[MACE-MPA-0 (machine-learned potential)] orthorhombic RuB2: E_f = -0.31 eV atom⁻¹
[PET-OMat-S (machine-learned potential)] orthorhombic RuNiGe2 (No. 31), (100) surface plane, 4.7 Å thick film: surface energy = 1.43 J m⁻²
[SCAN] rock-salt CsCl, (001) surface plane, 6.9 Å thick film: electron affinity (EA) = 0.67 eV
[SevenNet-0 (machine-learned potential)] Au3CuIn2 (P4mm): E_f = -0.11 eV atom⁻¹
[r²SCAN] B2 TiCo, (110) surface plane, 4.2 Å thick film (remark: doubtful): net magnetic moment μ = 0.03 μB/atom
[HSE06@PBE] monoclinic BiSbSeTe2 (No. 6), free-standing 2D crystal, thickness of 2 layers (remark: doubtful): ionization energy = 5.51 eV
[GGA-PBE] Sc2GaN3 (P-3m1), (10-10) surface, 10.8 Å film: calculated energy band gap = 1.09 eV
[LDA] orthorhombic InGa3N2As2 (No. 38), neutral N vacancy defect (Vac_N) (next to 4 Ga), 32-atom supercell, elemental reference states: E_form = 1.13 eV
[HSE06@PBE] trigonal Ga2AlPAs2 (No. 156), (11-20) surface plane, 5.9 Å thick film: calculated direct gap Eg,dir = 1.184 eV
[revTPSS] rhombohedral PbSnSSe (No. 160), (11-20) surface plane, 6.3 Å thick film (remark: doubtful: it includes the strain energy of another functional's geometry): surface energy = 0.43 J m⁻²
[r²SCAN+D3(BJ)] Na2Li2Ta3NbO12 (R3): E_f = -2.89 eV atom⁻¹
[HSE06+D4] Cd2SiO4 (Pbam), (010) surface, 14.6 Å film: ionization energy = 5.98 eV
[GGA-PBEsol] monoclinic Na9Cd2Ag16 (No. 12), intermediate defect pair: density of states within about 0.4 eV of the Fermi energy = 0.270 states/eV per atom
[revPBE] rhombohedral ordered PbS0.5Se0.5 (No. 166), (11-20) surface plane, 10.6 Å thick film (remark: doubtful: so small a gap may close between the k-points): calculated energy band gap = 0.06 eV; vs experimental value: bulk PbS0.5Se0.5 (alloy, Fm-3m): band gap 0.33 eV (300 K)
[PBE+D3(BJ)] 2H-TaS2 (No. 194): unit-cell parameter a = 3.301 Å, unit-cell edge length c = 11.71 Å, density = 7.364 g/cc, average distance from each atom to its closest neighbor = 2.468 Å, mean layer spacing = 5.858 Å; vs experimental value: a = 3.315, c = 12.1 Å (2H(a)), density 6.86 g/cm³ (hexagonal)
[HSE03] rhombohedral GeSb2Se2Te2 (No. 160) (remark: doubtful: the step to a band edge, which was taken from another method's bands, may not hold here): calculated energy band gap = 0.59 eV